1. CsCl-type caesium bromide: GGA-PBE average volume per atom 42.1 Å^3/atom
2. Cr₂CuScS₄ (P4/mmm), under 5 GPa pressure: r2SCAN meta-GGA max. atomic spin moment ms 1.419 μ_B
3. AlInScN₃ (P2₁): GGA-PBE energy per atom referenced to the Cc atomic arrangement 0.115 meV atom⁻¹
4. MoZrSi₄ (P2), +0.8% equibiaxial strain in (010): r2SCAN meta-GGA longest Zr bond length in the first coordination shell 3.319 angstrom, strain along the (010) plane normal -0.290 %
5. PtPbF₆ (R-3m): HSE06@PBE theoretical Eg (direct) 4.107 eV
6. AlGaBP₃ (C222₁), +3% [010]/[001] shear strain: GGA-PBE harmonic mean of the directional hole effective masses 0.341 m_0, strain energy 3.993 meV atom⁻¹, σ_shear 2.464 GPa
7. ZB gallium monoarsenide: GGA-PBEsol Voigt-Reuss-Hill Poisson ratio ν_VRH 0.243, Vickers hardness HV from an empirical formula 6.533 GPa, aggregate compressional wave velocity VP 4.904 km s⁻¹, polycrystalline transverse sound velocity 2.858 km s⁻¹, Debye temperature from elastic constants 333.5 K; vs measured: Poisson's ratio 0.24, Knoop hardness 750 kgf/mm² (cubic, 298 K), longitudinal speed of sound 5.2 km/s (cubic), transverse speed of sound 3.35 km/s (single crystal, 300 K, piezoelectrically active shear mode), Debye temperature 360 K (zinc blende, calorimetric)
8. hexagonal tungsten mononitride (P-6m2), +3% equibiaxial strain in (0001): GGA-PBEsol a-axis lattice constant 2.933 angstrom, length of lattice vector c 2.817 angstrom, ρ 15.66 g cm⁻³, mean nearest-neighbor separation 2.202 angstrom, shortest center-to-vertex distance in the W coordination polyhedron 2.202 angstrom, longest W bond length in the first coordination shell 2.202 angstrom; vs measured: unstrained WN (P-6m2): a = 2.89, c = 2.83 Å (diffraction); unstrained WN (hexagonal, P-6m2): density 15940 kg/m³